Computed values

BaPdO3 (space group P63mc), +2.4% uniaxial strain along [11-20] by BLYP → volume 17 Å³ per atom
ordered RuGa$_{0.5}$Al$_{0.5}$ (space group Fm-3m) by HISS → calculated band gap 0.0 eV
Mg$_2$CoSn (space group P6$_3$/mmc) by MACE-MPA-0 (machine-learned potential) → lowest optical phonon at the zone centre (negative if imaginary) 80.66 cm⁻¹
D022 VAl$_3$, +1.6% axial strain along [100] at fixed cross-section by MACE-MPA-0 (machine-learned potential) → lowest optical phonon at the zone centre (negative if imaginary) 188.9 cm⁻¹
CdYAsSe (space group R3m) by PET-OMat-S (machine-learned potential) → elastic constant C44 5.21 GPa, Poisson's ratio (Hill average) 0.418, longitudinal speed of sound in a polycrystal 3.337 km/s, transverse speed of sound in a polycrystal 1.252 km/s, elastic Debye temperature 132.8 K
ScZnAsO (space group R-3m) by HSE06 hybrid DFT → formation energy -1.8 eV per atom
In2GaN3 (space group P-3m1), at 20 GPa by DFT-LDA → calculated band gap 0.7 eV
bcc Mo, (110) plane strained biaxially by +0.8% by vdW-DF-cx → density of states within about 0.2 eV of the Fermi level 0.637 states/eV per atom, mean Fermi velocity 7.815 10⁵ m/s, Drude plasma energy (mean over directions) 8.707 eV, resistivity times mean free path, ρλ (mean over directions) 5.956 10⁻¹⁶ Ω m², energy relative to the unstrained cell 2.780 meV/atom, mean in-plane stress, positive in tension 3.677 GPa; vs experiment: Mo (Im-3m): product of resistivity and mean free path 7.7 10⁻¹⁶ Ω m² (film, 295 K, by Fuchs' model, Fuchs-Sondheimer fit of resistivity against thickness); unstrained Mo (Im-3m): plasma energy 7.2 eV (295 K, Drude fit)
RbAlSi (space group P6$_3$/mmc) by DFT (PBEsol) (remark: doubtful: two programs disagree under PBEsol) → mean lattice thermal conductivity at 300 K 6.727 W/(m K), lattice thermal conductivity across the c axis at 300 K 9.247 W/(m K), lattice thermal conductivity along the c axis at 300 K 1.689 W/(m K), mean lattice thermal conductivity at 300 K with a single isotope of each element 6.784 W/(m K)
Ru$_2$IrSi$_3$ (space group P4/mmm) by r2SCAN meta-GGA → formation energy -0.5 eV per atom
Sb$_3$Se$_2$ (space group R-3m), (0001)-plane biaxial strain: -3.6%, cell clamped out of plane by DFT-LDA → lowest optical phonon at the zone centre (negative if imaginary) 58.93 cm⁻¹
Ag$_2$Al$_2$STe$_2$Se (space group C2) by PET-OMAD-S (machine-learned potential) → formation energy -0.4 eV per atom
Mg$_3$Cu$_6$AlGa$_2$ (space group C2/m) by r2SCAN meta-GGA → density of states within about 0.4 eV of the Fermi level 0.238 states/eV per atom, highest zone-centre vibration of the computed cell 333.3 cm⁻¹, energy of mixing from MgCu2Ga and MgCu2Al in the P4/mmm structure 5.181 meV/atom
HfZrSe$_2$Te$_2$ (space group Cm) by r2SCAN+D3(BJ) → volume 28 Å³ per atom
La$_3$AgAl$_3$Ge$_2$ (space group P-62m) by r2SCAN meta-GGA → phonon-limited resistivity at 300 K 165 μΩ cm
MgMn$_2$Hg$_2$Te$_5$ (space group Imm2), with the lattice vectors of MgCd$_2$Hg$_2$Te$_5$ by r2SCAN50 → magnetic moment 1.0 μB per atom